Within PET-OMat-S (machine-learned potential), GaAl2AsSb2 (#8) is found to have a V/N of 27.8 Å3/atom.
NbPd3 (#194) was studied in PET-OMat-S (machine-learned potential), where its V/N equals 15.6 Å3/atom. As measured, NbPd3 (I4/mmm) has a volume of 15.01 Å³/atom (diffraction).
Within PET-MAD-S 1.6 (machine-learned potential), Mg4ScSe5 (#139) is found to have a V/N of 20.8 Å3/atom.
PtRh4 (#87) was studied in PET-OMat-S (machine-learned potential), where its V/N equals 14.3 Å3/atom.
Within GGA-PBEsol, Au3Al (#69) (remark: doubtful: it relaxed to a cell whose proportions differ from the given one's by over 8%) is found to have a V/N of 16.6 Å3/atom.
cubic Laves phase LaCo2 was studied in HSE, where its V/N equals 18.2 Å3/atom.
Within r²SCAN, Y2Ni2Ga (#71) is found to have a V/N of 18.4 Å3/atom.
Within B1WC, AgCuGa2Se4 (#38) is found to have a V/N of 22.7 Å3/atom.
Within r2SCAN+rVV10, Rb2MgFeH6 (#164) is found to have a V/N of 14.5 Å3/atom.
Within PET-MAD-S 1.6 (machine-learned potential), Nb4Pd8TlInGa2 (#69) is found to have a V/N of 16.4 Å3/atom.
V2NbWTe8 (#25) was studied in r2SCAN+rVV10, where its V/N equals 26.3 Å3/atom.
MoNi4 (#12) was studied in EAM (force field), where its V/N equals 12.1 Å3/atom. In the lab, MoNi4 (I4/m) shows a volume of 11.66 Å³/atom (diffraction).